Computed values

At the LDA+SOC level, Na₂ThP₂ (P3̄m1) (+3% uniaxial strain along [0001]) shows a volume of 23.7 Å³ per atom.
At the DFT-r2SCAN level, BaBiO2I (I4mm) (+6.75% shear strain between [100] and [001]) shows an energy relative to the unstrained cell of 4.843 meV/atom and a shear stress of 0.910 GPa.
At the AM05 level, AgInTe₂ (I4̄2d) (+2.25% uniaxial strain along [110]) shows a volume of 34.3 Å³ per atom. When unstrained AgInTe2 (I-42d) is measured, the volume is 33.02 Å³/atom (diffraction).
At the DFT-HSE06 level, LaRh₂B₂C (I4/mmm) shows a lowest optical phonon at the zone centre (negative if imaginary) of 109.9 cm⁻¹.